compound  symmetry  experiment  theory  remark  formation energy [eV per atom]
manganese nickel tin nitride Mn5NiSn2N2  I4/mmm  -  SevenNet-l3i5 (machine-learned potential)  -  -0.20
lead iridium rhodium nitride Pb2IrRhN2  Pmmm  -  PET-OMat-S (machine-learned potential)  -  0.39
L12 NiPt3  -  -  LDA  -  -0.05
Ti2Au2InGa3 intermetallic  Fmmm  -  r2SCAN+SOC  -  -0.38
Ga4S4TeSe  Imm2  -  r²SCAN  -  -0.75
Ga4AlAs2Sb3  Cm  -  GAM  -  -0.10
zinc-blende BP  F-43m  formation enthalpy = -115 kJ/mol (give or take 0.024, from β-rhombohedral boron and white phosphorus, at 298 K, by fluorine combustion calorimetry)  r²SCAN  -  -0.49
rubidium yttrium silver sulfide RbY2AgS4  P-6m2  -  GGA-PBEsol  -  -1.59
strontium ruthenium silicide SrRuSi3  I4mm  -  AM05  -  -0.48
MoNi3 intermetallic  Pmmm  -  BLYP  doubtful: it includes the strain energy of another functional's geometry  0.03
Y3AuZn2 intermetallic  P4/mmm  -  r2SCAN+SOC  -  -0.60
ordered InAs0.25Sb0.75  I-42m  -  GGA-PBEsol  -  -0.10
calcium beryllium silicide CaBeSi  F-43m  -  GGA-PBEsol  -  0.05
Al3GaP2AsSb  Pmm2  -  PET-MAD-S 1.6+D3(BJ) (machine-learned potential)  -  -0.47
ZrVS3Se  P3m1  -  r2SCAN+rVV10  -  -1.38
AgSbS  Pmn2_1  -  LDA  -  -0.10
cesium rubidium silver selenide CsRbAg2Se2  P4mm  -  r2SCAN+D3(BJ)  -  -0.78
Ti4CuAl3  P4/mmm  -  MACE-MPA-0 (machine-learned potential)  -  -0.33
PbCO2Cl  C2/m  -  r²SCAN  -  -1.36
lithium yttrium nickel silicide LiYNiSi  F-43m  -  LDA  -  -0.61
Mg2ScZn intermetallic  F-43m  -  r²SCAN  -  -0.15
Rb3ClBr2  P-3m1  -  vdW-DF3-opt2  -  -2.04
Sr4NBiO  I4mm  -  LDA  -  -1.49
indium aluminum gallium selenide In2AlGaSe4  C2  -  PBEsol+D3  doubtful: it relaxed to a cell whose proportions differ from the given one's by over 8%  -0.57
zirconium bromide ZrBr4  P2/c  ZrBr4 (Pa-3): formation enthalpy = -803 kJ/mol (298 K)  r2SCAN+D3(BJ)  -  -1.82
HfSSe  Pnma  -  HSE  -  -1.52
TlSeO3F  P21/m  -  SevenNet-l3i5 (machine-learned potential)  -  -1.01
BaFeSO6  P312  -  GGA-PBEsol  -  -1.68
MoWSe2Te2  P3m1  -  GGA-PBEsol  doubtful: it includes the strain energy of another functional's geometry  -0.33
ZrTa3Ge4Te4  I4mm  -  SOGGA11  doubtful: it includes the strain energy of another functional's geometry  -0.51
Rb2AuCuTe2  P-6m2  -  HSE  doubtful: it includes the strain energy of another functional's geometry  -0.74
lutetium ruthenium boride LuRu2B2  I4/mmm  -  GGA-PBEsol  -  -0.44